{"formula": "BiSbI₆", "case": "sheet", "xc": "DFT (LDA)", "lowest optical phonon at the zone centre (negative if imaginary) [cm⁻¹]": 29.44}
{"formula": "3C-SiC", "sg": "F-43m", "case": "+1% biaxial strain in the (111) plane", "xc": "DFT-PBEsol", "remark": "without LO-TO splitting", "highest zone-center phonon frequency [cm⁻¹]": 780, "measured": "unstrained SiC (3C (zinc blende), F-43m): highest zone-centre phonon 797.5 cm⁻¹ (292 K, FTIR reflectance)"}
{"formula": "orthorhombic ordered Sn₀.₁₂₅Si₀.₈₇₅", "sg": "Pmm2", "case": "fixed GeSi₇ cell", "xc": "DFT-HSE06", "calculated smallest direct gap [eV]": 0.818}
{"formula": "tetragonal calcium manganese nickel oxide Ca₂MnNiO₆", "sg": "P4/mmm", "xc": "RPBE", "net magnetic moment [μB per atom]": 0.26}
{"formula": "orthorhombic tin telluride SnTe", "sg": "Cmcm", "case": "ε_[100] = -0.5%, uniaxial", "xc": "DFT (LDA)", "remark": "doubtful", "density of states within about 0.2 eV of the Fermi level [states/eV per atom]": 0.031}
{"formula": "FeCo7", "sg": "P4/mmm", "xc": "DFT-PBEsol", "remark": "doubtful: it includes the strain energy of another functional's geometry", "formation energy [eV per atom]": 0.05}
{"formula": "monoclinic hafnium platinum selenide HfPtSe₄", "sg": "P2/m", "case": "(100)-plane biaxial strain: -2.4%", "xc": "PBE+D3(BJ)", "longest distance from Pt to its first shell of neighbours [Å]": 2.585, "strain normal to the (100) plane [%]": 2.161}
{"formula": "trigonal chromium titanium niobium nitride CrTiNbN₃", "sg": "P3m1", "xc": "PET-OMat-S (machine-learned potential)", "formation energy [eV per atom]": -1.06}
{"formula": "monoclinic magnesium cadmium zinc oxide Mg₃CdZn₂O₆", "sg": "Cm", "case": "(001)-plane biaxial strain: +2.4%", "xc": "DFT-PBEsol", "longest distance from Mg to its first shell of neighbours [Å]": 2.031, "strain normal to the (001) plane [%]": -3.218}
{"formula": "orthorhombic MgSeO₄", "sg": "Cmcm", "xc": "DFT-PBEsol", "static dielectric constant": 7.3}
{"formula": "GeS2", "sg": "Ibam", "case": "+1.2% biaxial strain in the (001) plane", "xc": "SCAN", "hole mass (harmonic mean over directions) [m_e]": 1.975}
{"formula": "orthorhombic thorium osmium boride ThOs₂B₂", "sg": "Fddd", "case": "(010)-plane biaxial strain: +0.5%", "xc": "DFT-r2SCAN", "longest distance from B to its first shell of neighbours [Å]": 2.169, "strain normal to the (010) plane [%]": -0.377}
{"formula": "trigonal ordered Sn₀.₂₅Si₀.₂₅Ge₀.₅", "sg": "P31m", "case": "(0001)-plane biaxial strain: -3%", "xc": "GFN1-xTB (tight binding)", "energy relative to the unstrained cell [meV/atom]": 17.23, "mean in-plane stress, positive in tension [GPa]": -3.481}
{"formula": "rhombohedral magnesium tin nitride MgSnN₂", "sg": "R3m", "case": "(11-20)-plane biaxial strain: +1%", "xc": "PET-MAD-S 1.6 (machine-learned potential)", "remark": "without LO-TO splitting", "highest zone-center phonon frequency [cm⁻¹]": 689}
{"formula": "hexagonal Laves phase NbFe₂", "case": "+0.75% shear, axes [0001] and [1-100]", "xc": "DFT-PBEsol", "density of states within about 0.4 eV of the Fermi level [states/eV per atom]": 1.405, "spin polarisation near the Fermi level [%]": -5.72, "largest spin moment on one atom [μB]": 1.356}
{"formula": "ordered WS₀.₅Se₁.₅", "case": "sheet, in-plane uniaxial ε = +0.8%, ⊥ shortest lattice translation", "xc": "DFT-PBEsol", "remark": "doubtful", "ionization potential [eV]": 5.44}
{"formula": "Ti2AgIn", "sg": "P4mm", "case": "+1% uniaxial strain along [100]", "xc": "DFT (LDA)", "remark": "without LO-TO splitting", "highest zone-center phonon frequency [cm⁻¹]": 271}
{"formula": "orthorhombic lead vanadium oxide Pb₂V₂O₇", "sg": "Imma", "xc": "PBE+U", "largest spin moment on one atom [μB]": 0.000}
{"formula": "hexagonal zirconium carbide Zr₃C₂", "sg": "P6₃/mmc", "xc": "WC", "calculated band gap [eV]": 0.00}
{"formula": "tetragonal ZrSiSe", "sg": "P4/nmm", "xc": "DFT-PBEsol", "lattice constant a [Å]": 3.593, "lattice constant c [Å]": 8.373, "density [g/cm³]": 6.093, "mean distance to the nearest neighbour [Å]": 2.672, "measured": "a = 3.623 Å (tetragonal), density 5.98 g/cm³ (tetragonal, X-ray density)"}
{"formula": "tetragonal strontium niobium titanium oxide Sr₂NbTiO₆", "sg": "P4/mmm", "xc": "LAK", "density of states within about 0.2 eV of the Fermi level [states/eV per atom]": 0.226}
{"formula": "zinc-blende AlAs", "xc": "DFT-PBE", "volume [Å³ per atom]": 23.6, "measured": "volume 22.67 Å³/atom (diffraction)"}
{"formula": "monoclinic manganese iron phosphide Mn₃FeP₄", "sg": "Pm", "xc": "MS2", "remark": "doubtful: it includes the strain energy of another functional's geometry", "formation energy [eV per atom]": -0.55}
{"formula": "trigonal ordered WS₁.₅Te₀.₅", "sg": "P3m1", "case": "ε_[1-100] = -1%, uniaxial", "xc": "DFT (LDA)", "calculated band gap [eV]": 0.54}
{"formula": "orthorhombic tin oxide SnO₂", "sg": "C222₁", "xc": "DFT-PBEsol", "density [g/cm³]": 3.710, "mean distance to the nearest neighbour [Å]": 1.937, "lattice constant a [Å]": 5.674, "lattice constant b [Å]": 9.810, "lattice constant c [Å]": 9.694, "mean distance from the Sn site to its 4 nearest neighbours [Å]": 1.946, "measured": "SnO2 (cassiterite, P42/mnm): density 7.02 g/cm³"}
{"formula": "rhombohedral ordered InP₀.₈₇₅As₀.₁₂₅", "sg": "R3", "xc": "DFT-PBEsol", "formation energy [eV per atom]": -0.10}
{"formula": "γ-Li₃PO₄", "case": "(001)-plane biaxial strain: -2%", "xc": "HSE06@PBE", "calculated smallest direct gap [eV]": 7.898, "measured": "unstrained Li3PO4 (γ, Pnma): band gap 8.0 eV (single crystal)"}
{"formula": "orthorhombic ordered Si₀.₅Ge₀.₅O₂", "sg": "Cmmm", "xc": "RPBE", "calculated band gap [eV]": 2.52}
{"formula": "orthorhombic intermetallic NiAg₃", "sg": "Cmmm", "xc": "DFT-PBE", "remark": "without LO-TO splitting", "highest zone-center phonon frequency [cm⁻¹]": 208}
{"formula": "tetragonal thallium cesium scandium fluoride Tl₂CsScF₆", "sg": "I4/m", "case": "at 8 GPa", "xc": "WC", "calculated band gap [eV]": 3.61}
{"formula": "B2 CoAl", "xc": "DFT-PBE", "volume [Å³ per atom]": 11.7}
{"formula": "rhombohedral indium gallium zinc oxide InGaZnO₄", "sg": "R3m", "case": "(0001)-plane biaxial strain: +2.4%", "xc": "PET-OMat-S (machine-learned potential)", "energy relative to the unstrained cell [meV/atom]": 9.783, "mean in-plane stress, positive in tension [GPa]": 5.107}